Calculated properties

formula	symmetry	case	functional	result	observed
As2PbSn	R3m	(0001) biaxial strain, ε = +0.8%	PBE+D3(BJ)	unit cell dimension a 4.208 Å; lattice constant c 26.62 Å; theoretical density 5.807 g/cm³; avg. NN distance rNN 2.673 Å; shortest Sn–X distance (X in the first shell) 2.599 Å; longest Sn bond length in the first coordination shell 2.698 Å	-
AlGa6InP8	Pm	-1.6% axial strain in the [010] direction	DFT (PBE)	unit cell dimension a 6.838 Å; cell length b 3.870 Å; lattice constant c 13.07 Å; theoretical density 3.934 g/cm³; avg. NN distance rNN 2.383 Å; shortest In–X distance (X in the first shell) 2.498 Å	-
CaKO6TaZr	F-43m	pressure: 2 GPa	r2SCAN meta-GGA	unit cell dimension a 8.090 Å; theoretical density 5.611 g/cm³; avg. NN distance rNN 2.162 Å; shortest Ca–X distance (X in the first shell) 2.861 Å; longest Ca bond length in the first coordination shell 2.861 Å; relative volume variation -1.049 %	-
AgSb2Au	Cmmm	at 4.5 GPa	DFT-LDA	unit cell dimension a 3.053 Å; cell length b 5.471 Å; lattice constant c 9.816 Å; theoretical density 11.11 g/cm³; avg. NN distance rNN 2.887 Å; shortest Sb–X distance (X in the first shell) 2.883 Å	-
InGa2AlO6	Cm	+1.5% biaxial strain in the (100) plane	DFT (PBE)	unit cell dimension a 12.55 Å; cell length b 3.186 Å; lattice constant c 6.051 Å; theoretical density 5.326 g/cm³; avg. NN distance rNN 1.882 Å; shortest In–X distance (X in the first shell) 2.129 Å	-
Co5Ga2Ge2Pd3	Pmm2	pressure: 4.5 GPa	DFT (PBE)	unit cell dimension a 4.083 Å; cell length b 5.206 Å; lattice constant c 7.230 Å; theoretical density 9.711 g/cm³; avg. NN distance rNN 2.396 Å; d_avg (Ga site to first-shell neighbours) 2.536 Å	-
perovskite LaO3Sc	-	-	DFT (PBE)	unit cell dimension a 5.838 Å; cell length b 8.146 Å; lattice constant c 5.700 Å; theoretical density 5.682 g/cm³; avg. NN distance rNN 2.170 Å; shortest La–X distance (X in the first shell) 2.390 Å	a = 5.791, b = 8.095, c = 5.68 Å (diffraction, on the paper's own axes), density 5.786 g/cm³ (perovskite, from unit-cell volume)
ordered Ta0.5Nb0.5P	Imm2	(100) biaxial strain, ε = +2%	DFT (PBEsol)	unit cell dimension a 3.251 Å; cell length b 3.387 Å; lattice constant c 11.52 Å; theoretical density 8.790 g/cm³; avg. NN distance rNN 2.533 Å; shortest P–X distance (X in the first shell) 2.528 Å	-
Fe3Co5B4	Amm2	+2% uniaxial strain along [010]	DFT (PBE)	unit cell dimension a 7.088 Å; cell length b 4.297 Å; lattice constant c 6.996 Å; theoretical density 7.877 g/cm³; avg. NN distance rNN 2.101 Å; shortest Fe–X distance (X in the first shell) 2.137 Å	-
LiNa3S4Zn2	Imm2	+1.6% axial strain in the [100] direction	r2SCAN meta-GGA	unit cell dimension a 3.957 Å; cell length b 8.511 Å; lattice constant c 11.79 Å; theoretical density 2.800 g/cm³; avg. NN distance rNN 2.481 Å; shortest Li–X distance (X in the first shell) 2.311 Å	-
As2LaRh2	P4/nmm	(001) biaxial strain, ε = -0.75%	r2SCAN meta-GGA	unit cell dimension a 4.294 Å; lattice constant c 10.02 Å; theoretical density 8.892 g/cm³; avg. NN distance rNN 2.633 Å; shortest As–X distance (X in the first shell) 2.451 Å; longest As bond length in the first coordination shell 2.545 Å	unstrained As2LaRh2 (tetragonal CaBe2Ge2-type, P4/nmm): a = 4.313, c = 9.879 Å (powder XRD)
LaSc2N3	P-3m1	-	DFT (PBEsol)	unit cell dimension a 3.321 Å; lattice constant c 8.299 Å; theoretical density 5.675 g/cm³; avg. NN distance rNN 2.330 Å	-
As2B3Ga2N3	Cm	pressure: 6 GPa	DFT (PBE)	unit cell dimension a 9.919 Å; cell length b 3.176 Å; lattice constant c 7.670 Å; theoretical density 5.554 g/cm³; avg. NN distance rNN 1.735 Å; shortest B–X distance (X in the first shell) 1.507 Å	-
ordered Zr0.5Ti0.5O2	I-4m2	-	DFT (PBEsol)	unit cell dimension a 3.887 Å; lattice constant c 10.14 Å; theoretical density 4.400 g/cm³; avg. NN distance rNN 1.980 Å; shortest O–X distance (X in the first shell) 1.966 Å; longest O bond length in the first coordination shell 2.170 Å	Zr0.5Ti0.5O2 (orthorhombic, Pbcn): density 5.15 g/cm³ (theoretical density from unit cell)
Si2GeO6	C222	at 5 GPa	DFT (PBEsol)	unit cell dimension a 5.081 Å; cell length b 8.830 Å; lattice constant c 5.635 Å; theoretical density 2.953 g/cm³; avg. NN distance rNN 1.617 Å; shortest O–X distance (X in the first shell) 1.600 Å	-
BiHf2LiO6	I-42m	-	DFT (PBEsol)	unit cell dimension a 5.596 Å; lattice constant c 8.178 Å; theoretical density 8.676 g/cm³; avg. NN distance rNN 2.139 Å; shortest Bi–X distance (X in the first shell) 2.398 Å; longest Bi bond length in the first coordination shell 2.398 Å	-
Cd2ZnS2Se	P3m1	-	DFT (PBE)	unit cell dimension a 4.129 Å; lattice constant c 10.24 Å; theoretical density 4.756 g/cm³; avg. NN distance rNN 2.484 Å	-
CoFe2Ni	P-6m2	-	DFT (PBEsol)	unit cell dimension a 2.453 Å; lattice constant c 8.114 Å; theoretical density 9.004 g/cm³; avg. NN distance rNN 2.453 Å	-
ordered Si0.5Ge0.25Sn0.25	Cm	(001) biaxial strain, ε = -0.5%	DFT (PBEsol)	unit cell dimension a 21.07 Å; cell length b 4.029 Å; lattice constant c 6.710 Å; theoretical density 4.329 g/cm³; avg. NN distance rNN 2.427 Å; shortest Ge–X distance (X in the first shell) 2.368 Å	-
cubic K2SnBr6	Fm-3m	-	DFT (PBE)	unit cell dimension a 10.85 Å; theoretical density 3.514 g/cm³; avg. NN distance rNN 2.910 Å; shortest Sn–X distance (X in the first shell) 2.645 Å; longest Sn bond length in the first coordination shell 2.645 Å	a = 10.5 Å (J1_1 (K2PtCl6 type), diffraction); K2SnBr6 (phase not stated): density 3.783 g/cm³
AlInO6Zn3	R3m	-	DFT (PBEsol)	unit cell dimension a 3.299 Å; lattice constant c 41.71 Å; theoretical density 5.500 g/cm³; avg. NN distance rNN 1.976 Å	-
Ge2PdPt	P4mm	initial symmetry P4mm	DFT (PBEsol)	unit cell dimension a 3.498 Å; lattice constant c 5.090 Å; theoretical density 11.91 g/cm³; avg. NN distance rNN 2.527 Å; minimum distance from Pt to any other atom 2.526 Å	-
MoNb2Si6	C222	-	r2SCAN meta-GGA	unit cell dimension a 4.716 Å; cell length b 8.255 Å; lattice constant c 6.532 Å; theoretical density 5.881 g/cm³; avg. NN distance rNN 2.551 Å; shortest Nb–X distance (X in the first shell) 2.590 Å	-
MoReS4	Cm	-	PBE+D3(BJ)	unit cell dimension a 12.15 Å; cell length b 3.119 Å; lattice constant c 5.461 Å; theoretical density 6.662 g/cm³; avg. NN distance rNN 2.386 Å; β (conventional cell) 98.71 deg	-